First-principles data

compound; symmetry; case; method; remark; result; observed
YInGa2Al2Sb6; Cm; -; DFT (PBEsol); -; average first-shell bond length around the Sb site 2.729 Å; -
ZnSiO3; C2/m; uniaxially strained by -1.5% along [010]; AM05; -; electron band mass 0.34 m_e; -
CsCl-type MgAu; -; -; DFT (PBEsol); -; volume per atom 17.2 Å³ per atom; volume = 17.48 Å³/atom (diffraction)
ordered Ga0.5Al0.5P; R3m; -2.25% (11-20) biaxial strain; DFT (PBEsol); -; "lattice parameter a 3.808 Å; unit cell dimension c 18.47 Å; ρ 3.346 g/cm3; average nearest-neighbor distance 2.328 Å; minimum distance from Ga to its nearest neighbors 2.328 Å; longest Ga bond length in the first coordination shell 2.351 Å"; -
ordered Sc0.5Ga0.5N; C2/m; -; DFT (PBE); -; mean distance d_avg of the 6 nearest atoms from the Ga site 2.179 Å; -
ordered Mg0.4Zn0.6O; Imm2; -1% (001) biaxial strain; HSE06@PBE; -; calculated energy gap 3.21 eV; Mg0.4Zn0.6O (alloy, wurtzite, P63mc): optical gap = 4.35 eV (film, 298 K, direct-gap plot, excitonic edge, barrier layer, optical transmittance)
zavaritskite (BiOF); -; -; HSE06@PBE; -; calculated energy gap 4.57 eV; band gap = 3.4 eV
NaGe2N3; Cmc21; uniaxially strained by -2.25% along [010]; DFT (PBE); -; "lattice parameter a 10.04 Å; lattice parameter b 5.718 Å; unit cell dimension c 5.210 Å; ρ 4.672 g/cm3; average nearest-neighbor distance 1.924 Å; minimum distance from Ge to its nearest neighbors 1.814 Å"; NaGe2N3 (Cmc21): a = 9.866, b = 5.783, c = 5.122 Å (powder, time-of-flight neutron diffraction, on the paper's own axes)
PbFCl-type ZrOS; -; (110) biaxial strain, ε∥ = -3.6%, ε⊥ = 0; DFT (PBEsol); -; "strain energy 53.56 meV atom⁻¹; average in-plane stress (σxx + σyy)/2 (tensile > 0) -19.50 GPa"; -
wurtzite AlAs; -; -; DFT-LDA; -; static εr 11.4; AlAs (zincblende, F-43m): static permittivity = 10.1 (298 K)
B2 TiRu; -; -; DFT (PBE); -; "ρ 8.467 g/cm3; average nearest-neighbor distance 2.667 Å; lattice parameter a 3.080 Å; mean distance d_avg of the 8 nearest atoms from the Ru site 2.667 Å"; a = 3.067 Å (B2)
CsAlO2; Fd-3m; -; DFT (PBEsol); doubtful; harmonic average of the effective mass of holes over crystal directions 1.660 m_e; -
MoTe2; -; sheet, +1% biaxial strain in its plane; DFT (PBE); -; conduction band minimum below the vacuum level 3.91 eV; -
Sr2SnS4; Ama2; +2% [100] uniaxial strain, lateral dimensions fixed; DFT (r2SCAN); -; calculated energy gap 3.02 eV; -
HfRh3; Pm-3m; -; DFT (PBEsol); -; lowest Γ-point phonon frequency excluding acoustic modes (imaginary reported as negative) 137.0 1/cm; -
beta-InSe; P63/mmc; +1.6% biaxial strain in the (0001) plane; r2SCAN+D4; -; lowest Γ-point phonon frequency excluding acoustic modes (imaginary reported as negative) 16.50 1/cm; -
ordered Hf0.8Zr0.2S0.4Se1.6; P-3m1; -; DFT (PBE); doubtful: it includes the strain energy of another functional's geometry; heat of formation -1.38 eV/atom; -
hcp Ag; -; -; PET-MAD-S 1.6 (machine-learned potential); -; lowest Γ-point phonon frequency excluding acoustic modes (imaginary reported as negative) 66.93 1/cm; -
ordered Zr0.25Ti0.75N; C2/m; -; DFT (PBE); -; "minimum distance from Ti to its nearest neighbors 2.078 Å; longest Ti bond length in the first coordination shell 2.239 Å"; -
Zr3N2O3; Cmc21; -; DFT (r2SCAN); -; calculated energy gap 3.23 eV; -
ordered Ta0.2Nb0.8N; Amm2; +1.5% (001) biaxial strain; DFT (r2SCAN); -; "electronic density of states near the Fermi level (within about 0.2 eV) 0.057 states/eV per atom; strain energy 11.06 meV atom⁻¹; average in-plane stress (σxx + σyy)/2 (tensile > 0) 10.84 GPa"; -
ordered Mg0.25Cd0.25Zn0.5O; Amm2; +1.2% (001) biaxial strain; DFT (PBE); doubtful; "direction-averaged optical dielectric constant 5.027; zero-frequency electronic refractive index (directional average) 2.242"; -
dhcp Al; P63/mmc; -; DFT (PBEsol); -; lowest Γ-point phonon frequency excluding acoustic modes (imaginary reported as negative) 84.65 1/cm; -
2H-SiC; P63mc; (0001) biaxial strain, ε∥ = +1.5%, ε⊥ = 0; DFT (PBE); -; "harmonic average of the effective mass of holes over crystal directions 0.589 m_e; strain energy 8.392 meV atom⁻¹; average in-plane stress (σxx + σyy)/2 (tensile > 0) 8.290 GPa"; unstrained SiC (6H, P63mc): hole mass = 1 m_e